Computed values

| Crystal | Symmetry | Case | Theory | Remark | Result | lab value |
|---|---|---|---|---|---|---|
| Tl3AuTi4 | #123 | - | DFT (PBEsol) | - | average DOS within approximately ±0.2 eV of the Fermi level 0.893 states/eV per atom; Voigt–Reuss–Hill shear modulus 51.08 GPa; polycrystalline Young's modulus (Hill) 133.2 GPa; single-crystal elastic constant C11 172.0 GPa; single-crystal elastic constant C12 69.09 GPa; single-crystal elastic constant C13 96.30 GPa | - |
| Pb3Ba | #166 | +1.5% uniaxial strain parallel to [0001] | DFT (PBEsol) | - | volume 33 Å³ per atom | - |
| Sn6CuLa2 | #38 | - | DFT (r2SCAN) | - | average DOS within approximately ±0.2 eV of the Fermi level 0.251 states/eV per atom | - |
| HfZr2TiO8 | C222 | -3% biaxial strain in the (010) plane | MACE-MPA-0 (machine-learned potential) | - | strain energy 19.17 meV per atom; average in-plane stress (tensile positive) -7.418 GPa | - |
| Bi2MgO6 | #162 | - | PBEsol+D3 | - | B0 108 GPa | - |
| PdIn5 | P4/mmm | +1.5% uniaxial strain along [110] | DFT (PBEsol) | - | computed VBM–CBM gap 0.0 eV | - |
| Fe2MnCrZr2 | #63 | - | DFT (r2SCAN) | doubtful | average DOS within approximately ±0.4 eV of the Fermi level 0.905 states/eV per atom; spin polarization around the Fermi energy -2.27 %; Voigt–Reuss–Hill shear modulus 69.00 GPa; polycrystalline Young's modulus (Hill) 168.9 GPa; maximum atom-resolved spin moment 2.992 μ_B; Hill-averaged Poisson ratio 0.224 | - |
| Ni5Fe | #65 | - | DFT (PBEsol) | - | volume 11 Å³ per atom | - |
| Al3Pt2Ce | #191 | in the unit cell of CeNi2Al3 | hybrid DFT (HSE06) | - | computed VBM–CBM gap 0.0 eV | - |
| MnCrCaP2 | #119 | - | MS-PBEl | doubtful: it includes the strain energy of another functional's geometry | formation energy per atom -0.6 eV per atom | - |
| MgZnHg2Te4 | I-42m | +2% biaxial strain in the (001) plane | hybrid DFT (HSE06) | - | out-of-plane strain normal to (001) -2.622 % | - |
| In3Pt7 | #12 | -0.8% uniaxial strain parallel to [010] | DFT (PBEsol) | - | average DOS within approximately ±0.2 eV of the Fermi level 0.552 states/eV per atom; strain energy 0.410 meV per atom; uniaxial stress σ (positive in tension) -1.011 GPa | - |
| FeNa2GeS4 | #5 | magnetic ordering: UUD | LDA+U | - | maximum atom-resolved spin moment 3.305 μ_B; energy referenced to the calculation started from parallel spins -1.930 meV per Fe atom | - |
| N | R-3c | +2.4% shear strain between [1-100] and [11-20] | rev-vdW-DF2 | - | computed lowest direct bandgap 7.091 eV | N2 (Pa-3): optical gap 8.5 eV (film, 6 K, VUV absorption) |
| 36H-SiC | - | +4.5% uniaxial strain parallel to [0001] | hybrid DFT (HSE06) | - | electron effective mass m* 0.56 m_e | unstrained SiC (alpha, wurtzite, P63mc): electron mass 0.6 m_e (300 K) |
| HgFeO | #12 | ferromagnetic configuration | hybrid DFT (HSE06) | - | magnetic moment per atom 1.3 μ_B/atom | - |